DFT results

With r2SCAN, we obtain for Li₂IrGa (F-43m) a magnetic moment per atom of 0.00 Bohr magnetons per atom.
With r2SCAN, of the electrons alone, we obtain for Y2(CN2)3 (C2/m) a birefringence of 0.680 and a n of 2.056.
With r2SCAN, we obtain for Li₂ZnMo₂N₄ (R-3m) an E_form of -0.57 eV per atom.
Calculations on Ac2PI (R-3m) with r2SCAN yield a calculated E_g of 0.00 eV.
Calculations on Zr₂RuN₂ (I4/mmm) with r2SCAN yield a mean atomic volume of 12.6 Å³ per atom.
With HSE06, we obtain for CsMg₂BiTe (I4mm) a calculated direct band gap of 2.05 eV.
With r2SCAN, we obtain for Hf₃Mo₃Ge₂As (P-62m) (remark: the magnetic order is undecided) a highest magnetic moment on any atom of 0.20 μB, a saturation magnetisation μ_0M_s of 0.06 T, a spin polarization ratio at the Fermi energy (absolute value) of 33 % and a lowest energy among non-FM spin configurations, referenced to FM of 1.2 meV per magnetic atom.
Calculations on Zr₂SiAsTe₂ (P-4m2) with r2SCAN+rVV10 yield a mean atomic volume of 23.3 Å³ per atom.
Calculations on CsSb₂ClF₆ (Cm) with r2SCAN+rVV10 yield a magnetic moment per atom of 0.00 Bohr magnetons per atom.
With r2SCAN, we obtain for Be₂ThSe₄ (Cccm) (temperature: 300, grain: 50) a proportion of heat-carrying phonon scattering due to four-phonon interactions in an r2SCAN BTE calculation at 300 K of 3 %, a κ-weighted median phonon MFP (r2SCAN, BTE, 300 K) of 42.2 nm and a fraction of bulk lattice thermal conductivity retained at a grain size of 50 nm at 300 K (r2SCAN) of 51 %.
Calculations on Ba₂SrI₆ (I4/mmm) with HSE06 yield a calculated E_g of 4.24 eV.
Calculations on Mg₅ScAl₇Si₅N₁₈ (P1) with r2SCAN, for one domain at 0 K yield a magnitude of d_33 along [001] of 7.6 pC/N.
With Boltzmann equation in PET-MAD (on a structure that the potential relaxed and DFT didn't), we obtain for K₂ZnO₂ (I4/mmm) (temperature: 300) a directionally averaged lattice contribution to the thermal conductivity at 300 K (MLFF + BTE) of 2.60 W m⁻¹ K⁻¹, a lattice thermal conductivity (LTC) along the highest-LTC direction, MLFF-based BTE, 300 K of 3.20 W m⁻¹ K⁻¹, a MLIP-BTE phonon thermal conductivity at 300 K, minimised over all directions of 2.30 W m⁻¹ K⁻¹, a max/min LTC anisotropy at 300 K (MLIP-BTE) of 1.41, a mean phonon thermal conductivity κ_ph at 300 K for isotopically pure material (Boltzmann transport, machine-learned force field) of 2.60 W m⁻¹ K⁻¹ and an average phonon linewidth-to-frequency ratio at 300 K from the Boltzmann transport equation with a machine-learned interatomic potential of 5.3 %.
With r2SCAN+rVV10, we obtain for KLiTe (P-6m2) a mean atomic volume of 31.3 Å³ per atom. Experiment gives KLiTe (P4/nmm) a volume of 30.12 Å³/atom (diffraction).
Calculations on ZrGeTe (P4/nmm) with r2SCAN+D4 yield a mean atomic volume of 23.1 Å³ per atom. When it is measured, the volume is 21.42 Å³/atom (diffraction).
With r2SCAN+rVV10, we obtain for BaAuBi (P-6m2) an E_form of -0.89 eV per atom.